DFT results

formula, space group, case, method, result, observed
KNaCdTe2, P-1, -, PBE, calculated Eg 1.64 eV, -
HgMnV2O6, I41/amd, -, r2SCAN+U, crystallographic density Dx 3.45 g/cm³; decomposition energy ΔEd (compound minus competing phases) 86 meV atom⁻¹, -
Cs2CoO3, Cmcm, -, r²SCAN, E_f -1.45 eV per atom, -
RbSrCl3, I4/mcm, -, r2SCAN+rVV10, calculated smallest direct gap 5.56 eV, -
defect chalcopyrite CdIn2Te4, I-4, -, rev-vdW-DF2, atomic volume 35.6 A^3/atom, volume = 34.10 Å³/atom (diffraction)
Bi2CoMnO6, C2/c, -, r²SCAN, E_f -1.49 eV per atom, -
MnV2O5, C2/c, -, PBE+U, calculated smallest direct gap 0.64 eV, -
V5F12, P2, transition: Curie, "r2SCAN+U fit to orders, Monte Carlo", Curie temperature from energy mapping 138 K, -
BaPtSe3, P63/mmc, -, r²SCAN, calculated Eg 0.34 eV, -
Zr3Ir, I-42m, -, r²SCAN, "maximum atomic magnetic moment μ_max 0.14 Bohr magnetons; magnetisation μ0M 0.03 T; modulus of the electron spin polarization P(EF) 8 %; lowest energy among non-FM spin configurations, referenced to FM 6 meV per magnetic atom", -
Cr3O8, P-1, element: Li, r2SCAN+U, average binding energy Eb of Li in the voids of the host lattice 4.99 eV per atom; V_avg for Li intercalation 4.99 V; relative volume change on filling with lithium -6.9 %; energy above competing phases after full Li insertion -14 meV atom⁻¹; average Li insertion potential 4.99 V, -
La2Ta2O7Br2, C2/m, -, HSE06, E_f -3.03 eV per atom, -
Cs2AgYCl6, Fm-3m, -, HSE06, calculated Eg 5.37 eV, -
LiAg3Ti2O6, C2/m, -, r²SCAN, atomic volume 12.2 A^3/atom, -
KCoO2, I-42d, -, r²SCAN, calculated smallest direct gap 0.19 eV, -
Ce2SbH3, P-3m1, -, r²SCAN, shear modulus μ 37 GPa; E 94 GPa, -